DFT results

According to optB88-vdW, BeCd3S2Te2 (Cm) has a calculated min. direct gap of 0.700 eV.
According to HSE06, InGa2Sb3 (C222_1) has a calculated min. direct gap of 0.500 eV.
At the r2SCAN level, Pb2AlNbO6 (Fm-3m) (+3.6% shear strain between [001] and [110]) shows a calculated min. direct gap of 2.967 eV.
According to HSE06, ordered AlP0.6As0.4 (R3m) has a calculated min. direct gap of 3.007 eV and a directionally averaged hole effective mass (harmonic mean) of 0.360 m0.
At the r²SCAN50 level, RbTaSCl4 (C2) (under biaxial strain of -1% in the (010) plane) shows a calculated min. direct gap of 6.385 eV.
According to HSE06, Be2Sn2P3Sb (C2) has a calculated min. direct gap of 1.126 eV.
At the r2SCAN level, MgGeSb2 (I-42d) shows a calculated min. direct gap of 0.693 eV.
At the r²SCAN+D4 level, Ca4BiTe2Br (I4/mmm) shows a calculated min. direct gap of 1.401 eV.
At the HISS+SOC level, Cs2CdCl3I (I4mm) shows a calculated min. direct gap of 3.923 eV.
At the HSE06@PBE level, L-Mg2NF (under biaxial strain of -1% in the (110) plane) shows a calculated min. direct gap of 3.640 eV.
According to HSE06, Li2GaBS4 (I-4) has a calculated min. direct gap of 4.036 eV.
According to evGW0@r²SCAN, KInCl3 (R3) (under biaxial strain of -1% in the (0001) plane) has a calculated min. direct gap of 4.918 eV.
At the HSE06 level, InGa5P5As (P3m1) shows a calculated min. direct gap of 1.752 eV.
According to GW (G₀W₀@HSE06), CdZn3S3Te (P3m1) has a calculated min. direct gap of 1.597 eV.
At the PBEsol level, In3Al2P4Sb (Imm2) (+1.6% uniaxial strain along [100], other dimensions held) shows a calculated min. direct gap of 0.629 eV.
At the HISS level, silicon(IV) oxide (Ibam) shows a calculated min. direct gap of 8.919 eV. In experiments on SiO2 (P42/mnm), the optical gap is 8.75 eV (single crystal, 290 K, optical absorption threshold).